Crystal & Symmetry & System & Theory & Remark & Volume [Å^3/atom] & experimental value \\
\hline
triclinic C$_{34}$H$_{42}$N$_6$NiS$_4$ & #2 & at 3 gigapascals & HSE06+D3(BJ) & doubtful: the cell isn't fully relaxed & 8.4 & C34H42N6NiS4 (P-1) at ambient pressure: volume 10.96 Å³/atom (296 K, diffraction) \\